According to rev-vdW-DF2, ZrMoSe3Te (space group P3m1) ((0001)-plane biaxial strain: -2.4%) has a volume of 22.7 Å³ per atom.

Experimentally, unstrained BN (hexagonal, P63/mmc) has a band gap of 6.5 eV (approximate). At the GW (G₀W₀@PBE) level, hexagonal BN ((0001)-plane biaxial strain: -1.5%) shows a calculated band gap of 5.25 eV.

According to r²SCAN, Si3GeC2 (space group Cc) ((001)-plane biaxial strain: -2.4%) has an energy relative to the unstrained cell of 21.45 meV/atom and a mean in-plane stress, positive in tension of -11.22 GPa.

As measured, BiTeCl (P63mc) has a band gap of 0.77 eV (an absorption edge that doping may raise slightly, at 5 K, by infrared transmission, on thin flakes). At the GW (G₀W₀@LDA) level, BiTeCl (space group P6_3mc) shows a calculated band gap of 1.75 eV.

At the PET-OMAD-S (machine-learned potential) level, Nb2AsP (space group Imm2) (remark: without LO-TO splitting) shows a highest zone-center phonon frequency of 361 cm⁻¹.

According to GGA-PBEsol, TiRuNiIr (space group P4mm) has a formation energy of -0.19 eV per atom.

At the optB88-vdW level, PbZrO2Se (space group P4/mmm) shows a mean electron effective mass of 0.13 electron masses.

At the GGA-PBEsol level, an isolated sheet of Cd2SSe (remark: doubtful) shows an electron affinity of 4.58 eV.

According to GGA-PBEsol, BeCd3S2Se2 (space group P3m1) ((11-20)-plane biaxial strain: +0.5%) has a mean electron effective mass of 0.12 electron masses.

According to r²SCAN, RbAgCuBr4 (space group P4/nmm) has a formation energy of -0.84 eV per atom.

According to GGA-PBEsol, Ca2F3Cl (space group R3m) has a formation energy of -3.55 eV per atom.

According to PW91, Y4AsO4Cl (space group P2/m) (+1% [010] uniaxial strain, lateral dimensions fixed) has a calculated band gap of 1.01 eV.

According to GGA-PBE, PbZrO3 (space group P4mm) ((100) biaxial strain, ε∥ = +3.6%, ε⊥ = 0) has a mean electron effective mass of 0.35 electron masses.

At the GGA-PBE level, Mg2SnSiO6 (space group R3) shows a shear modulus (Hill average) of 90.34 GPa, a Young's modulus (Hill average) of 227.4 GPa, an elastic constant C11 of 332.9 GPa, an elastic constant C12 of 127.3 GPa and an elastic constant C13 of 66.85 GPa.

At the PET-OMat-S (machine-learned potential) level, GaSiGe2 (space group P2) shows a volume of 18.4 Å³ per atom.

At the PBE+D3(BJ) level, WMoS2Se2 (space group P-6m2) shows a hole mass (harmonic mean over directions) of 0.761 m_e, a shear modulus (Hill average) of 45.41 GPa, a Young's modulus (Hill average) of 108.9 GPa, an elastic constant C11 of 218.6 GPa and an elastic constant C12 of 46.29 GPa.

According to GGA-PBE, Ta4O5S5 (space group P-1) has a volume of 23.9 Å³ per atom.

At the GGA-PBEsol level, MnFePd3Ni3 (space group P4mm) ((001) biaxial strain, ε∥ = -1.5%, ε⊥ = 0) shows a density of states within about 0.2 eV of the Fermi level of 0.676 states/eV per atom, a spin polarisation near the Fermi level of -35.53 %, a largest spin moment on one atom of 3.563 μB, an energy relative to the unstrained cell of 8.946 meV/atom and a mean in-plane stress, positive in tension of -7.007 GPa.

According to PBE+D3, MgZnO2 (space group I-42d) (-0.5% biaxial strain in the (100) plane) has a volume of 12.2 Å³ per atom.

At the rigid-ion Morse (force field) level, cuprite (Cu2O) shows a lowest optical phonon at the zone centre (negative if imaginary) of -32.33 cm⁻¹.

According to GGA-PBEsol, LaIrSi3 (space group I4mm) ((110)-plane biaxial strain: -2.25%) has a density of states within about 0.2 eV of the Fermi level of 0.323 states/eV per atom, an energy relative to the unstrained cell of 14.07 meV/atom and a mean in-plane stress, positive in tension of -5.665 GPa.

In the lab, Ta2O5 (Pmmm) shows a volume of 12.73 Å³/atom (diffraction). According to SevenNet-l3i5 (machine-learned potential), Ta2O5 (space group Cmmm) has a volume of 14.2 Å³ per atom.

When HfO2 (monoclinic, P21/c) at ambient pressure is measured, the band gap is 5.7 eV. At the GLLB-SC level, monoclinic HfO2 (at 3 GPa) shows a calculated band gap of 7.10 eV.

According to DFT-LDA, ScGe2SbTe5 (space group P3m1) has a formation energy of -0.43 eV per atom.